Computed values

Cu2MgSeSiTe3 (No. 8) was studied in r²SCAN, where its cell volume per atom equals 26.2 Å³/atom.

Within HSE06, HgCd3S3Se (R3m) is found to have a lowest zone-center optical phonon frequency (negative if imaginary) of 25.50 cm-1.

ordered In0.5Ga0.5S (No. 160) ((0001)-plane biaxial strain: -2%) was studied in r²SCAN+D4, where its cell volume per atom equals 23.3 Å³/atom.

Within MVS, ordered Al0.25In0.75Se (No. 221) (same cell size and shape as AlIn3Te4) is found to have a calculated energy gap of 0.00 eV.

Within r²SCAN, Na3Ag2AuF6 (C2/m) (+1.6% biaxial strain in the (001) plane, other dimensions held) (remark: without LO-TO splitting) is found to have an ω_max(Γ) of 511 cm-1.

MgTe6Zn5 (No. 156) was studied in GW (G₀W₀@HSE06), where its calculated energy gap equals 2.75 eV.

In the lab, unstrained Al2Ru (Fddd) shows a band gap of 0.3 eV (polycrystal, 95% dense, Arrhenius fit of resistivity above 500 K). C54 Al2Ru ((100)-plane biaxial strain: +1%) was studied in WC, where its calculated energy gap equals 0.00 eV.

ordered Sr0.5Ca0.5MoO4 (No. 82) was studied in GGA-PBEsol, where its bulk elastic modulus equals 76 GPa.

GePdTe4 (No. 10) was studied in r²SCAN, where its density of electronic states g(E) within roughly 0.2 eV on either side of the Fermi level equals 0.496 states/eV per atom.

Br6Na2PbSr (No. 146) was studied in GGA-PBEsol, where its cell volume per atom equals 32.9 Å³/atom.

Within GGA-PBEsol, LaAu2ZnGa (F222) (remark: doubtful) is found to have a cell length c of 11.05 Å.

Au2InSb2Sn (No. 160) was studied in HSE06, where its bulk elastic modulus equals 74 GPa.

Within HSE06+D3(BJ), ordered In1.5Al0.5S3 (No. 8) is found to have a calculated smallest valence-to-conduction band gap at the same k-point of 1.815 eV.

Pd2Sc2Zn (No. 12) was studied in HISS, where its cell volume per atom equals 18.2 Å³/atom.

FeCo2Sb (I4/mmm) (-1.5% biaxial strain in the (001) plane, other dimensions held) was studied in CHGNet 0.3.0 (machine-learned potential) (remark: without LO-TO splitting), where its ω_max(Γ) equals 195 cm-1.

Within SCAN+rVV10, Ge2P3Si (No. 2) is found to have a formation enthalpy of -0.05 eV atom⁻¹.